DFT results

Compound; Space group; System; Method; Remark; Theoretical Eg [eV]; measured
Sc3AlSi2; Immm, #71; +2.25% [100]/[010] shear strain; r2SCAN; -; 0.00; -
WRuPtPd; Pmmm, #47; -; LDA; -; 0.00; -
SrIn2I4; C2/m, #12; -; r2SCAN; -; 2.66; -
In3P2As; P-3m1, #164; uniaxial strain ε = +1% along [0001]; PBEsol; -; 0.00; -
Ca2ScO3Cl; P4/nmm, #129; in the unit cell of Sr2ScO3Cl; r2SCAN; -; 4.43; -
Ca2Mg2Au4AlGa; C222; -3% biaxial strain in the (010) plane; rev-vdW-DF2; -; 0.00; -
Rh3CoGa2; P2/m, #10; -; HISS; -; 0.00; -
gold(I) sulfide; Pn-3m, #224; -; DD-r²SCANH; -; 3.25; -
ordered Ge0.6Si0.4; R-3m, #166; -; HSE06; -; 0.98; Ge0.6Si0.4 (alloy, amorphous): optical gap = 1.53 eV (film, hydrogenated (about 10 at.% H), E04 gap (absorption 10^4 cm-1), photothermal deflection spectroscopy)
CsCl-type calcium oxide; -; -; HSEsol; -; 4.40; CaO (Fm-3m): band gap = 7.03 eV
ordered PbS0.6Se0.4; R-3m, #166; uniaxial strain ε = -1.5% along [0001]; PBEsol; doubtful: the gap is so narrow that the bands may be crossed or inverted; 0.04; -
InGa4P4Sb; R3m, #160; +2.25% [11-20]/[1-100] shear strain; HSE06; -; 0.49; -
calcium pyrovanadate; P-1, #2; +1% (001) biaxial strain; r²SCAN+D3(BJ)-ATM; -; 3.18; unstrained Ca2V2O7 (P-1): band gap = 2.67 eV (powder, UV-visible absorption edge)
SrAg2Te2; Fmmm, #69; -; PBEsol+D3; -; 0.40; -
Sn3NO4F3; R3, #146; pressure: 2.5 GPa; mBJ; -; 2.22; -
Cd2SnS2Te; P3m1, #156; -; HSE06; -; 1.05; -
orthorhombic tridymite (silica); C2221, #20; uniaxial strain ∥ [100]: +1.6%, transverse dimensions constant; SCAN+rVV10; -; 6.19; unstrained SiO2 (phase not stated): band gap = 9.0 eV (300 K)
Nb2VAl3; C2/m, #12; -; HSE06; -; 0.00; -
Cs2TeCl4I2; I4/mmm, #139; -; RS-DDH; -; 3.03; -
GaAl3N2P2; Pm, #6; uniaxial strain ε = +4.5% along [001]; HSE06; -; 1.22; -
Ca5B3O9F; Cm, #8; pressure: 2 GPa; HSE06; -; 6.17; -
ordered Hf0.5Ti1.5Pd; P4mm, #99; -; LDA; -; 0.00; -
PtCo3Si4; R3, #146; -; HSE06; -; 0.00; -
HfSnPtSe6; Cm, #8; in the unit cell of TiSnPtSe6; r2SCAN; -; 0.91; -